Computed values

- La₄Cu₆MnS₁₀ [No. 2]: r2SCANh a-axis length 6.614 Å, b lattice parameter 7.304 Å, c-axis lattice parameter 8.816 Å, lattice angle α 83.55 °, lattice parameter β 74.40 °, γ 89.91 °
- Mn4Nb2O9 [P-3c1]: HSE06+D3 (remark: D3 may have made this false; in its own antiferromagnetic order) net magnetic moment μ 0.00 μB per atom
- D022 VNi₃: r2SCAN+D3 net magnetic moment μ 0.00 μB per atom
- YCo₃B₂ [No. 191]: r2SCAN+D4 spin magnetic moment of Co 0.61 Bohr magnetons
- Ba2BiInSe5 [Cmc21]: revPBE a-axis length 4.398 Å, b lattice parameter 19.666 Å, c-axis lattice parameter 13.592 Å; vs experimental value: a = 4.328, b = 19.117, c = 13.181 Å (293 K, diffraction, on the paper's own axes)
- K₂CuNbS₄ [No. 70]: PBE0 mean atomic volume 27.2 Å³/atom; vs experimental value: volume = 26.50 Å³/atom (diffraction)
- Co2VGa [Fm-3m]: RPBE a-axis length 5.810 Å; vs experimental value: a = 5.779 Å (Heusler)
- trirutile ZnSb₂O₆: r2SCAN+D4 mean atomic volume 11.2 Å³/atom; vs experimental value: volume = 11.19 Å³/atom (diffraction)
- Ni4B3 [Pnma]: r2SCAN formation energy from the elements -0.28 eV/atom; vs experimental value: formation enthalpy = -179.1 kJ/mol (orthorhombic, 298 K)
- LuNi [No. 62]: vdW-DF3-opt2 mean atomic volume 18.2 Å³/atom
- Sr2SnS3F2 [Pnma]: OFR2 calculated energy band gap 2.18 eV; vs experimental value: Sr2SnS3F2 (orthorhombic): band gap = 3.06 eV
- rhombohedral GaF₃, using the r²SCAN-relaxed structure: an optimally tuned hybrid with spin-orbit coupling calculated minimum vertical gap between the valence and conduction bands 10.91 eV; vs experimental value: band gap = 9.8 eV
- 2H-SnS₂ [No. 164], geometry: r2SCAN-rVV10: QSGW calculated energy band gap 2.97 eV; vs experimental value: band gap = 2.21 eV (CdI2 type, single crystal, 300 K, indirect, allowed transitions, optical absorption)
- spinel Yb₂CdS₄: vdW-DF-cx spin magnetic moment of Yb 0.44 Bohr magnetons
- α-Ti₃AlC₂: r2SCAN+rVV10 (remark: without LO-TO splitting) top zone-centre optical mode 677 cm^-1; vs experimental value: highest zone-centre phonon = 663.2 cm⁻¹ (Raman scattering)
- Cu3PS4 [Pmn21]: HSEsol calculated minimum vertical gap between the valence and conduction bands 2.53 eV
- KSi2P3 [C2/c]: rVV10 calculated minimum vertical gap between the valence and conduction bands 1.15 eV
- pyrope (Mg₃Al₂Si₃O₁₂): r2SCAN+rVV10 cohesive energy per atom 6.25 eV/atom
- Li2WO3(TeO3) [P21/c]: BLYP formation energy from the elements -1.98 eV/atom
- Sm₂Ti₂O₅S₂ [No. 139]: PBE0 a-axis length 3.802 Å, c-axis lattice parameter 23.075 Å; vs experimental value: a = 3.819, c = 22.964 Å (diffraction)
- orthorhombic K₃SbS₄: vdW-DF3-opt2 (remark: without LO-TO splitting) top zone-centre optical mode 357 cm^-1; vs experimental value: highest zone-centre phonon = 390 cm⁻¹ (powder, Raman)
- spinel HgCr₂Se₄: r2SCAN0 a-axis length 10.797 Å; vs experimental value: a = 10.753 Å (cubic)
- GdRh [Pm-3m]: revPBE formation energy from the elements -0.76 eV/atom; vs experimental value: formation enthalpy = -140 kJ/mol (298 K, high temperature calorimetry)
- BaY₂ZnO₅ [No. 62], using r2SCAN+D4 cell and atomic positions: r2SCAN (remark: of the electrons alone, at long wavelengths) RI 2.05, refractive index anisotropy (Δn) 0.0210